First-principles data

With rev-vdW-DF2, we obtain for an atomically thin sheet of InS3Si in #12 (1-layer) a formation energy of -0.60 eV atom⁻¹.
With HSE12s, we obtain for F2MnS6 in #12 (remark: not the ground state) a net magnetization of 0.56 Bohr magnetons per atom.
Calculations on the (010) facet of ordered Hg0.5Zn0.5S0.5Se0.5 in #6 (t_film = 18.1 Å) with HSE06 yield a calculated band gap of 1.64 eV.
With LDA, we obtain for the (11-20) facet of ordered BaZnSi0.5Sn0.5 in #187 (t_film = 4.5 Å) a VBM depth below vacuum of 2.66 eV.
Calculations on a neutral Al vacancy in Zr5AlSn2 in C2/c (32-atom cell) with PBEsol yield an electronic density of states near the Fermi level (within about 0.4 eV) of 1.077 states/eV per atom.
With SG4, we obtain for Cu4Si3Sr2Zn in #115 an electronic density of states near the Fermi level (within about 0.4 eV) of 0.425 states/eV per atom.
With PBEsol, we obtain for KS2Tm in #166 a unit-cell parameter a of 3.975 angstrom, a unit-cell edge length c of 21.59 angstrom, a crystal density of 4.590 g/cm^3, an avg. NN distance rNN of 2.819 angstrom and a closest atom–atom distance of 2.707 angstrom. Experiment gives it a = 3.976 Å (single crystal, single-crystal X-ray diffraction).
With r2SCAN, we obtain for Sc2Sn3Bi in I41/amd an electronic density of states near the Fermi level (within about 0.4 eV) of 0.441 states/eV per atom.
Calculations on Mo4Pd4V7W in #107 with r2SCAN yield a mixing energy relative to V2MoPd and W2MoPd in the P4/nmm structure of -32.30 meV atom⁻¹.
With r2SCAN, we obtain for Au3Ca3PSb2 in #189 a formation energy of -0.82 eV atom⁻¹.
Calculations on the (001) facet of AgScTe2 in #113 (t_film = 4.6 Å) with PBEsol yield a surface energy σ of 0.18 J m⁻².
With vdW-DF3-opt2, we obtain for substitutional tungsten on the tantalum site in beta-NTa2 (1/18 substitution) (remark: doubtful: it includes the strain energy of another functional's geometry) a substitutional energy of 1.27 eV.